tetragonal Sc3Li4 (space group I4/mmm, No. 139) by DFT-PBEsol (remark: without LO-TO splitting) -> highest-frequency Γ mode without LO–TO splitting 370 cm⁻¹
orthorhombic indium monosulfide (InS) (space group Pnnm, No. 58), +3% axial strain in the [100] direction by DFT-PBEsol (remark: doubtful: it relaxed to a cell whose proportions differ from the given one's by over 8%) -> m_e* 0.25 mₑ; vs experiment: unstrained InS (orthorhombic, Pnnm): electron mass = 0.4 m_e
trigonal Ca2TeF2 (space group P-3m1, No. 164), (11-20)-plane biaxial strain: -1% by DFT-PBEsol -> V/N 20.1 Å³ per atom
tetragonal VW8 (space group I4/mmm, No. 139) by DFT-PBEsol -> theoretical energy gap 0.00 eV
rhombohedral Li7VO6 (space group R3, No. 146) by PET-OMat-S+D3(BJ) (machine-learned potential) -> G_H 60.39 GPa, VRH Young's modulus 152.3 GPa, elastic stiffness constant C11 178.8 GPa, elastic stiffness constant C12 74.34 GPa, elastic stiffness constant C13 67.47 GPa, elastic stiffness constant C33 178.7 GPa
Sr4N4ClF (space group C2) by SevenNet-l3i5 (machine-learned potential) -> wavenumber of the lowest-lying optical phonon at the Brillouin zone centre (negative if imaginary) -66.81 cm⁻¹
orthorhombic TaWMoCo5 (space group Amm2, No. 38) by PET-OMat-S (machine-learned potential) -> wavenumber of the lowest-lying optical phonon at the Brillouin zone centre (negative if imaginary) 67.81 cm⁻¹
orthorhombic KLa2MnO5 (space group Immm, No. 71), ferromagnetic alignment by AM05 -> net spin moment 0.44 μB/atom
Cs2Li4WO6 (space group P-3m1) by DFT (r2SCAN) -> V/N 13.3 Å³ per atom
tetragonal YScAl2N4 (space group I-4m2, No. 119) by SCAN (remark: doubtful: it includes the strain energy of another functional's geometry) -> formation enthalpy -1.52 eV per atom
tetragonal Pd6NiAu (space group P4/mmm, No. 123), AFM, alternating (100) planes by DFT (r2SCAN) (remark: doubtful) -> net spin moment 0.00 μB/atom
rhombohedral CaReF6 (space group R-3, No. 148) by DFT-PBEsol -> V/N 17.2 Å³ per atom
tetragonal Ga8P7Sb (space group I-42m, No. 121) by DFT (r2SCAN) -> mass density 4.391 g cm⁻³, average nearest-neighbor distance 2.380 Å, lattice constant a 5.537 Å, unit-cell parameter c 22.11 Å, mean P-site bond distance (CN = 4) 2.375 Å
tetragonal Ni3Zn (space group I4/mmm, No. 139) by DFT-PBEsol -> net spin moment 0.23 μB/atom
orthorhombic Ag2CuAl6 (space group Immm, No. 71) by DFT (LDA) -> mean density of states in a window of roughly ±0.2 eV centred on E_F 0.299 states/eV per atom
monoclinic MoReTe4 (space group P2_1/m, No. 11) by DFT (LDA) -> mean density of states in a window of roughly ±0.4 eV centred on E_F 0.464 states/eV per atom
C4H7BrClNS2 (space group Cc), at 0.5 GPa by B3LYP -> theoretical smallest direct gap 3.916 eV
orthorhombic ZrV2C (space group Cmcm, No. 63), (010)-plane biaxial strain: +2.4% by DFT-PBEsol -> V/N 12.9 Å³ per atom
tetragonal Sc2W (space group I4/mmm, No. 139) by HSE03 -> mean density of states in a window of roughly ±0.2 eV centred on E_F 1.345 states/eV per atom, avg. Fermi velocity v_F 3.380 10⁵ m/s
cubic TiFe2Ga (space group Fm-3m, No. 225), (001)-plane biaxial strain: +1.5% by DFT (r2SCAN) (remark: doubtful) -> V/N 13.4 Å³ per atom; vs experiment: unstrained TiFe2Ga (Fm-3m): volume = 12.54 Å³/atom (diffraction)
orthorhombic Al5As3Se3 (space group Pmm2, No. 25) by SevenNet-0 (machine-learned potential) -> B_0 46 GPa
cubic MgZrPdIn (space group F-43m, No. 216) by DFT-PBEsol -> V/N 18.9 Å³ per atom
Rh5PtNi4 (space group P3m1), -3.6% uniaxial strain along [0001] by hybrid DFT (HSE06) (remark: doubtful: the cells may be in different spin or electronic states, so their differences needn't come from the stated change) -> V/N 13.2 Å³ per atom
BaO4 (space group P2/m) by rev-vdW-DF2 (remark: doubtful: the cell isn't fully relaxed) -> theoretical energy gap 0.00 eV
rhombohedral W2S3Se (space group R3m, No. 160), (0001)-plane biaxial strain: -3.6% by DD-r2SCANH+SOC -> theoretical energy gap 1.39 eV
trigonal NiAgB2Br8 (space group P-3m1, No. 164) by LDA+U (remark: doubtful: the average over energy may be far from the value at the Fermi level itself, and can even change the other way) -> mean density of states in a window of roughly ±0.4 eV centred on E_F 0.278 states/eV per atom
rhombohedral KNa2P (space group R3m, No. 160) by rSCAN (remark: doubtful: it includes the strain energy of another functional's geometry) -> formation enthalpy -0.37 eV per atom
orthorhombic aluminum niobate (AlNbO4) (space group P2_12_12, No. 18) by DFT-PBEsol (remark: without LO-TO splitting) -> highest-frequency Γ mode without LO–TO splitting 821 cm⁻¹
hexagonal YRu (space group P6_3/mmc, No. 194) by hybrid DFT (HSE06) -> formation enthalpy -0.39 eV per atom
tetragonal Y5NiSe4 (space group I4/m, No. 87), (001) in-plane biaxial strain of +2.4%, no out-of-plane cell relaxation by SOGGA -> mean density of states in a window of roughly ±0.2 eV centred on E_F 0.762 states/eV per atom
tetragonal FePt4PdAs (space group P4/mmm, No. 123) by DFT-PBEsol -> formation enthalpy -0.21 eV per atom
Zr4PSe5 (space group C2/m), +1.6% biaxial strain in the (001) plane by DFT (r2SCAN) -> lattice constant a 16.82 Å, lattice parameter b 3.821 Å, unit-cell parameter c 7.567 Å, mass density 5.532 g cm⁻³, average nearest-neighbor distance 2.660 Å, shortest Se–neighbor distance in the first coordination shell 2.679 Å